In experiments on LiCl (Fm-3m), the band gap is 9.4 eV.
Task: estimate the r2SCAN+D3(BJ) result for rock salt lithium chloride (Fm-3m, No. 225).
Answer: calculated energy gap 7.45 eV